Q: What does HSE06@PBE give for marcasite-type RuP2 in Pnnm (+1.5% biaxial strain in the (100) plane)?
A: The calculated minimum direct band gap is 1.705 eV.

Task: estimate the optB88-vdW result for Ga2SeS in R3m (at 6 GPa).
Answer: calculated minimum direct band gap 1.004 eV

Task: estimate the HSE06+D3(BJ)-ATM result for ordered Mg0.75Zn0.25O in #65 (ε_biax = -1.2% in the (001) plane).
Answer: calculated minimum direct band gap 5.441 eV

Task: estimate the HSE06@PBE result for GeCSe4 in #9 ([100]–[010] shear strain: +1.12%).
Answer: calculated minimum direct band gap 1.997 eV

Q: What does HSE06 hybrid DFT give for LiAlHf2O6 in Pmm2?
A: The calculated minimum direct band gap is 4.232 eV.

Q: What does GLLB-SC give for ordered Ge0.25Si0.75O2 in #65?
A: The calculated minimum direct band gap is 6.416 eV.

Q: What does r2SCAN meta-GGA give for Bi2O2Se (bismuth oxyselenide) in #139?
A: The calculated minimum direct band gap is 1.690 eV.

Task: estimate the DFT (PBEsol) result for m-zirconium(IV) oxide.
Answer: calculated minimum direct band gap 3.656 eV
In the lab, ZrO2 (P21/c) shows a smallest direct gap of 5.3 eV (monoclinic, electron energy loss spectroscopy).

Task: estimate the r2SCAN meta-GGA result for a sheet of ZnGeBr6.
Answer: calculated minimum direct band gap 1.893 eV

Task: estimate the DFT (PBEsol) result for PbCa3O4 in #12.
Answer: calculated minimum direct band gap 2.652 eV

Task: estimate the r2SCAN meta-GGA result for Cd3SSe2 in #8 (-0.5% strain applied along the [001] axis).
Answer: calculated minimum direct band gap 1.179 eV

Task: estimate the HSE06 hybrid DFT result for ordered In0.5Ga0.5P0.5As0.5 in #160 (ε_biax = -1.2% in the (0001) plane).
Answer: calculated minimum direct band gap 0.916 eV